Calculated properties

At the DFT-PBEsol level, cubic MoMnOsZn (space group F-43m) shows a calculated bandgap energy of 0.0 eV.
According to DFT-PBEsol, monoclinic Cs2GeBr3Cl2I (space group Cm) has a V/N of 34 Å³/atom.
According to OFR2, SnSeTe (space group C2/m) (remark: doubtful: the average over energy may be far from the value at the Fermi level itself, and can even change the other way) has a D(E) averaged from about 0.2 eV below to about 0.2 eV above EF of 0.417 states/eV per atom.
According to rVV10, monoclinic C26H10F4S4 (space group P21/c) (under an applied pressure of 1.5 GPa) (remark: without LO-TO splitting) has a maximum zone-center phonon frequency (no LO-TO splitting) of 3171 cm^-1.
According to WC, Sr2GaNbO6 (space group I4/m) (remark: doubtful) has a mh* (harmonic average over directions) of 1.440 mₑ.
According to BEEF-vdW, trigonal VWZn (space group P3m1) (-1% (11-20) biaxial strain) has a D(E) averaged from about 0.2 eV below to about 0.2 eV above EF of 0.775 states/eV per atom, a ⟨vF⟩ of 2.953 10⁵ m/s, an E_strain of 3.435 meV/atom and a direction-averaged in-plane stress σip (positive for tension) of -3.868 GPa.
According to DFT (r2SCAN), orthorhombic NiNb2O6 (space group Cmmm) (remark: not the ground state) has a V/N of 11 Å³/atom. In the lab, NiNb2O6 (Pbcn) shows a volume of 11.16 Å³/atom (diffraction).
According to DFT-PBEsol, cubic In2Ge2O7 (space group Fd-3m) (+1.5% biaxial (111) strain at constant perpendicular cell length) has a conduction-band effective mass of 0.17 mₑ.
At the BLYP level, ScNbN2 (space group P3m1) (remark: doubtful: it includes the strain energy of another functional's geometry) shows an energy relative to the ordered P63/mmc structure of 214.5 meV/atom.
At the GLLB-SC level, tetragonal AgGaS2 (space group I-42d) (keeping the AgGaSe2 lattice) shows a conduction-band effective mass of 0.16 mₑ.
According to HISS, rhombohedral Y2IrPd3 (space group R-3m) (under an applied pressure of 8 GPa) has a calculated bandgap energy of 0.0 eV.
According to r2SCAN+D3(BJ), orthorhombic GeS (space group Pmma) (remark: doubtful: the gap is so narrow that the bands may be crossed or inverted) has a calculated bandgap energy of 0.1 eV. Experimentally, GeS (orthorhombic layered, Pnma) has a band gap of 1.69 eV (80 K, optical absorption).
At the hybrid DFT (HSE06) level, NiPtF6 (space group R-3) (remark: doubtful) shows a conduction-band effective mass of 2.32 mₑ.
At the PET-OMAD-S+D3(BJ) (machine-learned potential) level, hexagonal ordered Cs2KSb0.5P0.5 (space group P-6m2) (-1% [0001] uniaxial strain) shows an E_strain of 0.354 meV/atom and an axial stress under uniaxial loading (tensile positive) of -0.296 GPa.
At the PET-OMAD-S (machine-learned potential) level, Pb3Se2Te (space group P31m) shows a V/N of 37 Å³/atom.
According to DFT (r2SCAN), Ba2CdSe2F2 (space group P-4m2) has a Hill-averaged shear modulus GH of 24.79 GPa, a modulus of elasticity (Hill average) of 63.70 GPa, a C11 of 93.88 GPa, a C12 of 23.44 GPa and a C13 of 37.94 GPa.
According to hybrid DFT (HSE06), monoclinic Ca2V3O8 (space group C2/m) (+1.5% biaxial (001) strain at constant perpendicular cell length) has an average nearest-neighbor distance of 1.914 Å, a shortest bond length from Ca to its first coordination sphere of 2.339 Å and a distance from Ca to its farthest first-shell neighbor of 2.458 Å.
At the SevenNet-l3i5 (machine-learned potential) level, orthorhombic CoNi5 (space group Cmmm) (remark: without LO-TO splitting) shows a maximum zone-center phonon frequency (no LO-TO splitting) of 308 cm^-1.
According to DFT (r2SCAN), orthorhombic TaW7 (space group Immm) has a ρ_calc of 18.90 g cm⁻³, an average nearest-neighbor distance of 2.737 Å, a length of lattice vector a of 3.183 Å, a lattice parameter b of 4.500 Å, a lattice constant c of 18.01 Å and a W-site bond distance averaged over the first neighbor shell of 2.830 Å.
At the mBJ level, rhombohedral TiSn3S8 (space group R-3m) shows a calculated lowest direct band-gap energy E_dir of 1.378 eV.
According to r2SCAN+rVV10, monoclinic SnPtS3Se (space group Pm) has a V/N of 22 Å³/atom.
At the DFT (LDA) level, monoclinic ordered VMoSe1.5Te2.5 (space group Cm) (under an applied pressure of 8 GPa) shows a D(E) averaged from about 0.4 eV below to about 0.4 eV above EF of 0.601 states/eV per atom.
According to hybrid DFT (HSE06), hexagonal VGaO3 (space group P63/mmc) has a highest spin moment of any atom of 1.885 μB.
According to DFT (r2SCAN), Hf2Fe2Ir2InGa (space group P-4m2) has a D(E) averaged from about 0.4 eV below to about 0.4 eV above EF of 0.328 states/eV per atom.
According to GLLB-SC, orthorhombic Ba2ZnO3 (space group Immm) (+1% [100] uniaxial strain) has a conduction-band effective mass of 0.50 mₑ.
At the DFT (r2SCAN) level, orthorhombic ordered Hf0.75Ti0.25O2 (space group Cmmm) (keeping the Hf3ZrO8 lattice) (remark: doubtful) shows a mh* (harmonic average over directions) of 0.695 mₑ.
According to PET-OMat-S (machine-learned potential), tetragonal TlHBr2 (space group I4/mcm) (under +4.5% shear between [110] and [001]) has an E_strain of 0.878 meV/atom and a shear component of the stress tensor of 0.205 GPa.
At the r2SCAN-L level, MnIn2AlO6 (space group R3) shows a net magnetic moment μ of 0.4 μB per atom.
At the hybrid DFT (HSE06) level, rhombohedral ordered Ga0.2In0.6Al0.2N (space group R3m) (-1.5% [11-20] uniaxial strain) shows a length of lattice vector a of 3.368 Å, a lattice constant c of 41.69 Å, a ρ_calc of 6.286 g cm⁻³, an average nearest-neighbor distance of 2.012 Å, a shortest bond length from Ga to its first coordination sphere of 1.919 Å and a distance from Ga to its farthest first-shell neighbor of 2.041 Å.
According to DFT (r2SCAN), tetragonal ordered InP0.8Sb0.2 (space group I-4m2) (-1.5% [001] uniaxial strain) has a mean lateral strain ε_lat of 0.533 %.
According to DFT-PBEsol, tetragonal Na2ZnSiTe4 (space group I-4) has a V/N of 32 Å³/atom.
According to hybrid DFT (HSE06), tetragonal HfMgTi2As2 (space group I4mm) has a calculated bandgap energy of 0.0 eV.